PBEsol run on rock-salt rubidium hydride in Fm3̄m, No. 225 finished: lattice parameter along the a axis = 5.927 angstrom [experiment: a = 6.05 Å (rock salt)]
HSEsol run on chalcopyrite zinc germanium diarsenide finished: lattice parameter along the a axis = 5.641 angstrom, c = 11.104 angstrom [experiment: a = 5.67, c = 11.15 Å]
SCAN run on olivine-type Tm₂ZnS₄ finished: lattice parameter along the a axis = 13.267 angstrom, lattice constant b = 7.715 angstrom, c = 6.236 angstrom [experiment: a = 13.308, b = 7.769, c = 6.285 Å (diffraction, on the paper's own axes)]
revPBE run on body-centered orthorhombic beryllium dihydride finished: lattice parameter along the a axis = 4.291 angstrom, lattice constant b = 9.148 angstrom, c = 7.748 angstrom [experiment: a = 4.16, b = 9.082, c = 7.707 Å (diffraction, on the paper's own axes)]
r2SCAN+rVV10 run on sodium iridate in C2/m, No. 12 finished: lattice parameter along the a axis = 5.454 angstrom, lattice constant b = 9.425 angstrom, c = 5.509 angstrom, angle β between lattice vectors a and c = 109.63 deg [experiment: a = 5.427, b = 9.395, c = 5.614 Å (monoclinic honeycomb, single crystal, x-ray diffraction, on the paper's own axes)]
SCAN run on K₃SmGa₃B₁₂S₁₂I in P6₃22, No. 182 finished: lattice parameter along the a axis = 12.909 angstrom, c = 9.285 angstrom [experiment: a = 12.921, c = 9.318 Å (293 K, diffraction)]
r2SCAN+rVV10 run on full-Heusler Cu₂MnIn finished: lattice parameter along the a axis = 6.141 angstrom [experiment: a = 6.187 Å (Cu2MnAl type)]
r2SCAN+D3 run on Y₃Al₅O₁₂ garnet finished: lattice parameter along the a axis = 11.976 angstrom [experiment: a = 12 Å (cubic)]
revPBE run on rhombohedral antimony tritelluride in R3̄m, No. 166 (remark: it relaxed far from the starting structure) finished: lattice parameter along the a axis = 4.355 angstrom, c = 42.019 angstrom [experiment: a = 4.264, c = 30.458 Å (tetradymite, 298 K)]
r2SCAN+D4 run on barite-type potassium chlorate(VII) finished: lattice parameter along the a axis = 8.725 angstrom, lattice constant b = 5.592 angstrom, c = 7.184 angstrom [experiment: a = 8.82 Å (oP24, on the paper's own axes)]
LAK run on hcp cobalt metal finished: lattice parameter along the a axis = 2.528 angstrom, c = 4.122 angstrom [experiment: a = 2.51 Å (hcp, 298 K)]
r2SCANh run on trigonal antimony(III) iodide finished: lattice parameter along the a axis = 7.618 angstrom, c = 21.565 angstrom [experiment: a = 7.505, c = 20.966 Å (rhombohedral, 300 K, hexagonal setting, synchrotron powder XRD)]
rev-vdW-DF2 run on goslarite (ZnSO₄·7H₂O) finished: lattice parameter along the a axis = 6.703 angstrom, lattice constant b = 11.858 angstrom, c = 12.011 angstrom
r2SCAN0 run on yttrium iron garnet (Y₃Fe₅O₁₂) finished: lattice parameter along the a axis = 12.326 angstrom [experiment: a = 12.376 Å]
HSE06 run on orthorhombic dicalcium germanide finished: lattice parameter along the a axis = 7.706 angstrom, lattice constant b = 4.841 angstrom, c = 9.070 angstrom [experiment: a = 7.734, b = 4.834, c = 9.069 Å (diffraction, on the paper's own axes)]
PBE run on tetragonal strontium dicarbide finished: lattice parameter along the a axis = 4.124 angstrom, c = 6.807 angstrom [experiment: a = 4.11, c = 6.68 Å (tetragonal)]
revPBE+D3 run on β-NbPt₃ finished: lattice parameter along the a axis = 4.849 angstrom, lattice constant b = 5.515 angstrom, c = 9.243 angstrom, angle β between lattice vectors a and c = 100.69 deg [experiment: b = 5.537 Å (on the paper's own axes)]
r2SCAN+D3 run on K₂CuIn₃Se₆ in C2/c, No. 15 finished: lattice parameter along the a axis = 11.467 angstrom, lattice constant b = 11.475 angstrom, c = 21.201 angstrom, angle β between lattice vectors a and c = 97.86 deg
rev-vdW-DF2 run on thorium oxide selenide in P4/nmm, No. 129 finished: lattice parameter along the a axis = 4.027 angstrom, c = 7.055 angstrom [experiment: a = 4.038, c = 7.03 Å (PbFCl type)]
PBE0 run on L12 ZrRh₃ in Pm3̄m, No. 221 finished: lattice parameter along the a axis = 3.911 angstrom [experiment: a = 3.928 Å (Cu3Au-type, zirconium-rich end of homogeneity range)]
rVV10 run on Dy4GaSbS9 in Aea2 finished: lattice parameter along the a axis = 13.623 angstrom, lattice constant b = 13.958 angstrom, c = 14.158 angstrom [experiment: a = 13.476, b = 13.81, c = 14.011 Å (293 K, diffraction, on the paper's own axes)]
r2SCAN+D3 run on natrotantite (Na₂Ta₄O₁₁) finished: lattice parameter along the a axis = 6.194 angstrom, c = 36.585 angstrom [experiment: a = 6.209, c = 36.619 Å (natrotantite)]
r2SCANh run on tantalum metal in Im3̄m, No. 229 finished: lattice parameter along the a axis = 3.300 angstrom [experiment: a = 3.3 Å (cubic)]
B3LYP run on BaLa₂In₂Se₇ in Pbam, No. 55 finished: lattice parameter along the a axis = 12.519 angstrom, lattice constant b = 13.347 angstrom, c = 4.261 angstrom